Simulation summary

Compound	Symmetry	System	Functional	Volume [Å³ per atom]	observed
Cs2BrI	P4/mmm	-	r2SCAN	54.6	-
Mo2S3Se	P3m1, No. 156	uniaxially strained by +3.6% along [11-20]	PET-MAD-S 1.6+D3(BJ) (machine-learned potential)	18.9	-
HfMo2Ti	P2/m, No. 10	P = 1.5 GPa	BLYP	17.7	-
B1 PbTe	-	-	PBE	35.3	volume = 33.61 Å³/atom (298 K, diffraction)
NiRu3	P-6m2, No. 187	(0001) plane strained biaxially by +3%	PBE	13.8	-
MoSTe	P63mc, No. 186	-	r²SCAN+D3(BJ)	21.1	-
Cr2O7Pb4	Cmce, No. 64	-	PBE+U	16.2	-
MgZrTiO5	Amm2	-	SCAN	12.4	-
B1 InP	-	-	PBEsol	20.3	InP (F-43m): volume = 25.41 Å³/atom (diffraction)
33R-CSi	-	-	r2SCAN	10.3	CSi (P3m1): volume = 10.34 Å³/atom (diffraction)
CeZr	R-3m, No. 166	(0001) plane strained biaxially by +1.5%	SevenNet-0 (machine-learned potential)	25.3	-
Mg4N4V	P-43m, No. 215	(001) plane strained biaxially by -2.4%	MACE-MPA-0 (machine-learned potential)	11.9	-
CoPt	Pm-3m, No. 221	-	PBE	13.7	CoPt (P4/mmm): volume = 13.34 Å³/atom (diffraction)
N8Si5Zr	Pm, No. 6	-	GFN1-xTB (tight binding)	12.0	-
BaO2Sr	R-3m, No. 166	-	rigid-ion Morse (force field)	18.8	-
Cd4S2Te3Zn	R3m, No. 160	-	Stillinger-Weber (force field)	29.0	-